Hg5Cd3Se4 (space group P3m1) by r²SCAN+rVV10 -> density ρ 8.47 g/cm^3, energy above the lowest-energy combination of other phases 52 meV per atom, atomisation energy per atom 1.90 eV/atom, density of states at the Fermi energy 0.15 per eV per atom
OsMgLu2 (space group P4/mmm, tetragonal) by GGA-PBEsol -> net magnetization 0.00 μ_B/atom
TiP-type zirconium monoarsenide (space group P63/mmc, hexagonal) by GGA-PBEsol -> electron-phonon resistivity at room temperature along the direction of highest conductivity 27.64 micro-ohm cm, resistivity anisotropy ρ_max/ρ_min 1.47, electron-phonon resistivity at 77 K in the Ziman approximation 4.26 micro-ohm cm, temperature coefficient of resistivity (TCR) due to electron-phonon scattering at room temperature 0.37 % per K, Drude relaxation time at room temperature 19.1 fs, PBEsol plasma energy 2.88 eV
PtPdCaGe2 (space group I-4m2, tetragonal) by r²SCAN -> average volume per atom 18.8 A^3/atom
Al4GaW (space group P6322, hexagonal) by r²SCAN -> width of the energy window where the principal components of Re ε differ in sign 0.00 eV, chroma C* 4, L* value 81, a* (redness/greenness) -4, b* component in CIE L*a*b* color space 1, plasma energy (minimum over polarisation directions) 3.53 eV
WNb5 (space group Cmmm, orthorhombic) by B3LYP -> average volume per atom 17.9 A^3/atom
RhPSe (space group P213, cubic) by r²SCAN -> density ρ 7.15 g/cm^3, energy above the lowest-energy combination of other phases 20 meV per atom, atomisation energy per atom 4.52 eV/atom [expt.: density = 7.26 g/cm³ (pyrite type, 298 K, ordered, X-ray density)]
stannite GaZn2CuS4 by r²SCAN -> E_form -0.85 eV/atom
AlNaSi (space group P4/nmm, tetragonal) by r²SCAN -> average volume per atom 20.6 A^3/atom [expt.: volume = 21.03 Å³/atom (diffraction)]
Mo3KS3 (space group P63/m, hexagonal) by r²SCAN -> E_form -0.95 eV/atom
Ta4TiC3 (space group R-3m, rhombohedral) by r²SCAN -> E_form -0.80 eV/atom
ZrCuTlS3 (space group Cmcm, orthorhombic) by HSE -> theoretical band gap 1.58 eV
Cr2O3 (space group Ia-3) by r²SCAN+U -> maximum on-site magnetic moment 2.49 μ_B, μ0M 1.39 T, E(lowest non-FM order) − E(FM) 6.2 meV per magnetic atom [expt.: Cr2O3 (corundum, R-3c): ordered moment = 2.8 μB (for Cr, neutron diffraction)]
ZnBeSe4C4N4 (space group P21, monoclinic) by HSE06, on the structure from r²SCAN -> ε∞ (HSE06) 2.99
GaAg2LaS4 (space group I222, orthorhombic) by HSE -> theoretical direct gap Eg^dir 1.42 eV, density ρ 5.25 g/cm^3
Pb4TeBr6 (space group Cm) by r²SCAN+rVV10 -> density ρ 6.95 g/cm^3, atomisation energy per atom 3.09 eV/atom
Pb2NO3F3 (space group Cm, monoclinic) by r²SCAN+rVV10 -> density ρ 6.98 g/cm^3, energy above the lowest-energy combination of other phases 36 meV per atom, atomisation energy per atom 4.07 eV/atom
CdPdLa (space group P-62m, hexagonal) by r²SCAN -> net magnetization 0.00 μ_B/atom
BiGaO3 (space group R3c) by HSE -> theoretical direct gap Eg^dir 4.46 eV
Nb4TaTe4 (space group I4/m, tetragonal), spin polarization neglected by r²SCAN -> E_form -0.42 eV/atom
Ba2TiO4 (space group I4/mmm) by a calculation of effective masses (r²SCAN on HSE06's structure, without spin-orbit coupling) (remark: or more) -> electron effective mass in the heaviest direction 50 m0
Tilden's reagent (space group Pnma, orthorhombic) by r²SCAN+D4 -> net magnetization 0.00 μ_B/atom
tetragonal lead(II) titanate by r²SCAN -> r2SCAN electronic dielectric constant 5.64 [expt.: electronic permittivity = 6.25]
Ca5O9 (space group R-3m, rhombohedral) by HSE06, of the electrons alone, at long wavelengths -> birefringence 0.128, refractive index 1.694